DFT results

We ran DFT (PBEsol) on cubic Li2S and found that its computed VBM–CBM gap is 3.2 eV.
We ran DFT-LDA on TiCl2 in P-3m1, no. 164 (pressurized to 0.5 GPa) (remark: doubtful) and found that its total magnetic moment per atom is 0.0 μB/atom.
We ran PET-OMAD-S+D3(BJ) (machine-learned potential) on MoWSe3Te in P3m1, no. 156 (-1.2% (0001) biaxial strain) and found that its cell volume per atom is 19 A^3/atom.
We ran rVV10 on ottemannite Sn2S3 and found that its cell volume per atom is 25 A^3/atom. Experimentally, it has a volume of 23.34 Å³/atom (diffraction).
When ordered Ge0.875Si0.125 in Pmm2, no. 25 (+1.5% (100) biaxial strain) is calculated with DFT-LDA, the strain energy is 5.312 meV/atom and the average in-plane normal stress (+ tensile, − compressive) is 2.579 GPa.
We ran DFT (PBEsol) on NbYO4 in P2/c, no. 13 (input structure: Pc, No. 7) (remark: doubtful: it includes the strain energy of another functional's geometry) and found that its E_f is -3.3 eV/atom.
We ran MACE-MPA-0 (machine-learned potential) on Mg3P2 in Pn-3m, no. 224 and found that its cell volume per atom is 22 A^3/atom. In experiments on Mg3P2 (Pn-3m), the volume is 20.75 Å³/atom (diffraction).
When InGa5Te6 in Cm is calculated with PBE+D3(BJ), the directionally averaged hole effective mass (harmonic mean) is 0.160 m0.